Simulation summary

When Ga2O3 (C2/m) is measured, the volume is 10.44 Å³/atom (273 K, diffraction). Within r2SCAN meta-GGA, gallium oxide (Ga2O3) (I23, cubic) (no spin) is found to have a volume of 11.9 Å^3/atom. Within r²SCAN+rVV10, Bi2MnSnS6 (P2_1/c, monoclinic) is found to have a calculated density of 5.68 g cm⁻³, a ΔE vs. competing phases of 14 meV/atom and an atomisation energy per atom of 3.64 eV per atom. Within r²SCAN+U, SrMnO2(SO4) (P-1) is found to have a maximum magnetic moment on an individual atom of 2.50 Bohr magnetons, a saturation magnetization of 0.00 T and an energetic preference for ferromagnetism over the lowest-lying alternative ordering of -28 meV per magnetic atom. Within r2SCAN meta-GGA, Mn2AlGe2 (Cmmm, orthorhombic) is found to have a volume of 16.9 Å^3/atom. Within r²SCAN+U, Sr3NiO4 (C2/m, monoclinic) is found to have a formation energy from the elements of -2.55 eV per atom. ordered Cd0.5Zn0.5Se (P-4m2, tetragonal) was studied in r2SCAN meta-GGA, where its formation energy from the elements equals -0.79 eV per atom. Within r2SCAN meta-GGA, Ta3Mo3C (P4mm) (no spin) is found to have a volume of 15.3 Å^3/atom. Co2IBr3 (C2) was studied in a study of an altermagnet's splitting in HSE06 (with r²SCAN+U's k-mesh correction) (remark: from a coarse k-mesh), where its average altermagnetic spin splitting (HSE06) equals 0.061 eV. GaMoO2 (P2_1/m, monoclinic) was studied in r2SCAN meta-GGA, where its maximum magnetic moment on an individual atom equals 0.44 Bohr magnetons, its saturation magnetization equals 0.00 T, its abs(P(E_F)) equals 0.00 % and its energetic preference for ferromagnetism over the lowest-lying alternative ordering equals -38 meV per magnetic atom. Sc5MgSi (C2/m) was studied in r2SCAN meta-GGA (remark: the magnetic order is undecided), where its maximum magnetic moment on an individual atom equals 0.51 Bohr magnetons, its saturation magnetization equals 0.00 T and its abs(P(E_F)) equals 0.00 %. Within r²SCAN+U, Y2VMoO6 (P21/c) is found to have a calculated density of 5.90 g cm⁻³ and a ΔE vs. competing phases of 6 meV/atom. Within r²SCAN+DMFT at 600 K, paramagnetic, cubic perovskite BaMoO3 (Pm-3m, cubic) (double counting: following, bands: r2scan, kelvin: 600) is found to have an E_g (DMFT, paramagnetic) of 0.0 eV.